DFT results

## TaMo2S5Se in P3m1
BEEF-vdW results
atomic volume: 20.4 Å³ per atom

## LuAuSi in P63mc
MACE-MPA-0 (machine-learned potential) results
atomic volume: 19.0 Å³ per atom
experimental value: LuAuSi (P-6m2): volume = 18.79 Å³/atom (diffraction)

## CaZrNb$_{2}$B$_{8}$ in Immm
BEEF-vdW results
atomic volume: 10.0 Å³ per atom

## zinc-blende AlAs in F-43m
TM results
atomic volume: 22.6 Å³ per atom
experimental value: volume = 22.67 Å³/atom (diffraction)